Calculated properties

Formula, Space group, System, Functional, Remark, Result, expt.
monoclinic Sn2GeSiO8, C2/m, -, HSE06@PBE, -, calculated largest E_g near the Fermi energy 3.585 eV; calculated energy separation between the highest filled and lowest empty states 3.585 eV, -
In3AlO6, R3, -, PBEsol, -, calculated largest E_g near the Fermi energy 1.494 eV; calculated energy separation between the highest filled and lowest empty states 1.494 eV, -
tetragonal W2CaBaO8, I-4, "neutral vacant O site (site 1 of 2), 24-atom supercell", PBE, -, calculated largest E_g near the Fermi energy 2.455 eV; calculated energy separation between the highest filled and lowest empty states 1.627 eV, -
wurtzite carborundum, -, "substitutional N on the C site, 1 of 18 replaced", HSE06, -, calculated largest E_g near the Fermi energy 3.190 eV; calculated energy separation between the highest filled and lowest empty states 0.000 eV, "undoped SiC (2H, P63mc): band gap = 3.3 eV (indirect)"
M'-type yttrium orthotantalate, -, -, HSE06@PBE, -, calculated largest E_g near the Fermi energy 5.940 eV; calculated energy separation between the highest filled and lowest empty states 5.940 eV, "band gap = 5.1 eV (powder, absorption edge and luminescence excitation)"
PbGeO4, Cmmm, -, r2SCAN0, "doubtful: the step to a band edge, which was taken from another method's bands, may not hold here", calculated largest E_g near the Fermi energy 0.969 eV; calculated energy separation between the highest filled and lowest empty states 0.969 eV, -
Cd2TeSe, P-4m2, -, HSEsol, -, calculated largest E_g near the Fermi energy 1.230 eV; calculated energy separation between the highest filled and lowest empty states 1.230 eV, -
zinc-blende ZnS, F-43m, "neutral S interstitial, 32-atom cell", PBEsol, -, calculated largest E_g near the Fermi energy 1.676 eV; calculated energy separation between the highest filled and lowest empty states 1.676 eV, "undoped ZnS (cubic, F-43m): band gap = 3.8 eV (single crystal)"
monoclinic W4SSe7, Pm, "neutral vacant Se site (site 5 of 7), 24-atom supercell", HSE06@PBE, -, calculated largest E_g near the Fermi energy 0.916 eV; calculated energy separation between the highest filled and lowest empty states 0.916 eV, -
ZnO, F-43m, "Ga substituting for Zn, 1 in 16", PBE, -, calculated largest E_g near the Fermi energy 0.585 eV; calculated energy separation between the highest filled and lowest empty states 0.000 eV, "undoped ZnO (zinc blende, F-43m): band gap = 3.27 eV"
trigonal Mg7CdS6Te2, P3m1, "substitutional Au on the Mg site (site 3 of 7), x_Au = 14.3%", HSEsol, -, calculated largest E_g near the Fermi energy 0.214 eV; calculated energy separation between the highest filled and lowest empty states 0.000 eV, -
orthorhombic Hf3N2O3, Cmcm, "substitutional Y on the Hf site (next to 2 N and 4 O), 1 of 12 replaced", revPBE, -, calculated largest E_g near the Fermi energy 3.423 eV; calculated energy separation between the highest filled and lowest empty states 0.000 eV, -
rhombohedral ZnGeN2 (zinc germanium dinitride), R3m, "neutral vacant N site (next to 1 Ge and 3 Zn), 28-atom supercell", LDA, -, calculated largest E_g near the Fermi energy 0.779 eV; calculated energy separation between the highest filled and lowest empty states 0.000 eV, undoped ZnGeN2 (Pna21): band gap = 3.3 eV (approximate value)
orthorhombic La4Se3O4, Amm2, -, r2SCAN, -, calculated largest E_g near the Fermi energy 1.335 eV; calculated energy separation between the highest filled and lowest empty states 1.335 eV, "optical gap = 1.9 eV (roughly, at an unstated temperature, by diffuse reflectance)"
trigonal Cd5MgSe6, P3m1, -, PBE, -, calculated largest E_g near the Fermi energy 0.806 eV; calculated energy separation between the highest filled and lowest empty states 0.806 eV, -
cubic TiSiO4 (titanium orthosilicate), F-43m, -, PBE0, -, calculated largest E_g near the Fermi energy 6.636 eV; calculated energy separation between the highest filled and lowest empty states 6.636 eV, -
rhombohedral sodium niobium oxide, R3c, -, HSE06+D3(BJ), -, calculated largest E_g near the Fermi energy 4.236 eV; calculated energy separation between the highest filled and lowest empty states 4.236 eV, NaNbO3 (Pbcm): band gap = 3.26 eV
trigonal ZnCdMgO3, P3m1, "neutral vacant O site (next to 1 Cd and 3 Mg), 24-atom supercell", HSE06@PBE, -, calculated largest E_g near the Fermi energy 1.988 eV; calculated energy separation between the highest filled and lowest empty states 1.988 eV, -
AgHF2, R-3m, -, HSE06, -, calculated largest E_g near the Fermi energy 3.729 eV; calculated energy separation between the highest filled and lowest empty states 3.729 eV, -
wurtzite MgTe, P63mc, "I substituting for Te, under -0.5% of biaxial strain in the (0001) plane, 1 in 18", SCAN, -, calculated largest E_g near the Fermi energy 2.831 eV; calculated energy separation between the highest filled and lowest empty states 0.000 eV, "undoped MgTe (β, wurtzite, P63mc): band gap = 3.49 eV (direct)"
monoclinic As2Se3 (arsenic(III) selenide), C2/m, "neutral vacant Se site (site 1 of 3), 30-atom supercell", r2SCAN+rVV10, -, calculated largest E_g near the Fermi energy 0.911 eV; calculated energy separation between the highest filled and lowest empty states 0.911 eV, undoped As2Se3 (amorphous): optical gap = 1.7 eV (optical absorption edge)
monoclinic HfZrO4 (hafnium zirconate), C2/m, -, PBEsol, -, calculated largest E_g near the Fermi energy 4.048 eV; calculated energy separation between the highest filled and lowest empty states 4.048 eV, -
monoclinic Zn3Mg2S5, Cm, -, HSE06@PBE, -, calculated largest E_g near the Fermi energy 3.510 eV; calculated energy separation between the highest filled and lowest empty states 3.510 eV, -
beta-Si3N4, P63/m, "Ce substituting for Si, 1 in 12", PBEsol, -, calculated largest E_g near the Fermi energy 1.154 eV; calculated energy separation between the highest filled and lowest empty states 1.154 eV, undoped Si3N4 (amorphous): band gap = 5.0 eV (298 K)
LiPF6, R-3, "neutral Li interstitial, under +3% of biaxial strain in the (0001) plane (on the ordered crystal's own axes), 32-atom cell", PBEsol, -, calculated largest E_g near the Fermi energy 4.017 eV; calculated energy separation between the highest filled and lowest empty states 0.751 eV, -
trigonal Al3InN4, P3m1, -, LDA, -, calculated largest E_g near the Fermi energy 1.223 eV; calculated energy separation between the highest filled and lowest empty states 1.223 eV, -
Pt4SeS7, -, "neutral Se-on-S antisite defect (site 3 of 3) in a sheet, 36-atom supercell", HSE06, -, calculated largest E_g near the Fermi energy 2.475 eV; calculated energy separation between the highest filled and lowest empty states 2.475 eV, -
monoclinic SnHfSr2O6, C2/m, "substitutional F on the O site (3-fold site), x_F = 4.17%", LDA, -, calculated largest E_g near the Fermi energy 3.170 eV; calculated energy separation between the highest filled and lowest empty states 0.000 eV, -
rhombohedral NbTaLi2O6, R3, "neutral vacant Nb site, 40-atom supercell", PBEsol, -, calculated largest E_g near the Fermi energy 2.183 eV; calculated energy separation between the highest filled and lowest empty states 0.000 eV, -
monoclinic Ag3CsS2, C2/m, "substitutional Cl on the S site (site 1 of 2), x_Cl = 8.33%", PBE, doubtful, calculated largest E_g near the Fermi energy 0.234 eV, -
periclase (magnesia), -, "neutral Li in an interstitial position, 54-atom supercell", WC, -, calculated largest E_g near the Fermi energy 4.412 eV; calculated energy separation between the highest filled and lowest empty states 0.000 eV, undoped MgO (Fm-3m): band gap = 7.8 eV (direct)
MgZnSiO4, Imma, "Al substituting for Zn, 1 in 4", r2SCAN+rVV10, -, calculated largest E_g near the Fermi energy 3.627 eV; calculated energy separation between the highest filled and lowest empty states 0.000 eV, -